Calculated properties

titanium tin selenide (TiSnSe₄) (P3m1) (external pressure of 1.5 GPa) was studied in DFT-LDA, where its volume per atom equals 21.8 Å³ per atom.
Within PBE+D3(BJ), Zn2PBr (R3m) (-1% biaxial strain in the (0001) plane) is found to have a total energy per atom referenced to zero strain of 2.139 meV per atom and an average of the two in-plane principal stresses (tension taken as positive) of -1.466 GPa.
Within PET-OMat-S (machine-learned potential), MnFe6Co (I4/mmm) is found to have a volume per atom of 11.4 Å³ per atom.
Within r²SCAN, CaHgOS (P6₃mc) (biaxial ε_∥ = +1.6%, (0001) plane) (remark: without LO-TO splitting) is found to have a highest Γ-point phonon frequency of 520 cm⁻¹.
MoAg intermetallic (R3̄m) was studied in PW91, where its volume per atom equals 16.6 Å³ per atom.
Within GGA-PBEsol, ZrCu3O4 (P2/m) (at 1.5 GPa) is found to have a volume per atom of 12.2 Å³ per atom.
Nb (Im3̄m) (biaxial ε_∥ = +2%, (001) plane) was studied in GGA-PBEsol, where its volume per atom equals 17.8 Å³ per atom. Experiment gives unstrained Nb (Im-3m) a volume of 18.56 Å³/atom (diffraction).
Within GGA-PBEsol, rock-salt AgBr (Fm3̄m) is found to have a K_0 of 52 GPa. Measurements on it find a bulk modulus of 40.6 GPa.
Within PBE+U, Ca7CoPt2O12 (C2) is found to have a formation enthalpy of -2.55 eV/atom.
titanium niobium nitride (TiNbN₂) (P4/mmm) (uniaxial strain ε = +0.5% along [110]) was studied in GGA-PBEsol, where its calculated band gap equals 0.00 eV.
In₂AlGaSSe₃ (P3m1) (uniaxial strain ε = +0.8% along [11̄00]) was studied in PBE+D3(BJ), where its unit-cell parameter a equals 3.855 Å, its lattice parameter c equals 16.33 Å, its density ρ equals 4.728 g/cm3, its nearest-neighbor distance averaged over all atoms equals 2.536 Å, its distance from selenium to the closest atom in its first coordination shell equals 2.480 Å and its d_max from Se to its first coordination shell equals 2.625 Å.
tungsten molybdenum oxide (W₃MoO₈) (P6̄m2) was studied in PBE0@PBE, where its calculated direct band gap equals 2.661 eV.
Mg₃SbH₃ (Pm3̄m) was studied in GGA-PBEsol, where its electron band mass equals 0.23 m_e.
WMo3Se8 (P-6m2) (+1.5% biaxial strain in the (0001) plane) was studied in PBE0@PBE, where its calculated band gap equals 1.91 eV.
A sheet of VSnSe4 (-2% uniaxial strain in its plane, at right angles to a shortest lattice vector) was studied in WC, where its near-Fermi-level density of states (DOS, window half-width ≈ 0.2 eV) equals 0.484 states/eV per atom.
IrRhNiAl3 (P3m1) was studied in MACE-MPA-0 (machine-learned potential), where its K_0 equals 200 GPa.
CaMgAsBr (Pmm2) (in the CaMgAsI lattice) was studied in HSE, where its calculated direct band gap equals 1.901 eV.
Within HSE06@PBE, rubidium bismuth sulfide (RbBiS₂) (R3̄m) is found to have a calculated band gap of 1.97 eV. In the lab, it shows a band gap of 1.36 eV (300 K, thermal gap).
Within HSE06@PBE, potassium phosphide (K₃P) (P6₃/mmc) (in the K₃As lattice) is found to have a calculated band gap of 0.69 eV.
Within GGA-PBE, Ba6GeN2Te (P-6m2) (-1% biaxial strain in the (0001) plane) is found to have a calculated band gap of 0.18 eV.
Within GGA-PBE, Pb₄SeTe₃ (R3̄m) (uniaxial strain ε = -1.5% along [112̄0]) is found to have a calculated direct band gap of 0.692 eV.
Within GFN1-xTB (tight binding), Sn₂Si₇C (P1) (biaxial ε_∥ = +1.2%, (001) plane) is found to have a volume per atom of 21.0 Å³ per atom.
Within DFT-LDA, a sheet of zirconium tin sulfide (ZrSn₃S₈) (in-plane uniaxial ε = -0.75%, ⊥ shortest lattice translation) is found to have an electron affinity (EA) of 6.17 eV.
strontium lead titanium oxide (SrPbTi₂O₆) (Imm2) was studied in GGA-PBEsol, where its lowest optical-branch frequency at the BZ center (negative for an imaginary mode) equals -45.72 cm⁻¹, its average electronic part of the relative permittivity equals 6.924 and its directionally averaged long-wavelength refractive index equals 2.631. As measured, Pb0.5Sr0.5TiO3 (alloy) has a refractive index of 2.27 (film, at 532 nm).